First-principles data

rhombohedral silver cyanide [R3m, #160], (11-20) plane strained biaxially by +1%, remaining dimensions unchanged by GLLB-SC => m_h* (harmonic average over directions) 1.859 m_e
RbGeCl3 [Pmn21] by r2SCAN meta-GGA => calculated energy gap 3.6 eV; vs measured: RbGeCl3 (P21/m): optical gap 3.9 eV (powder, UV-visible absorption edge)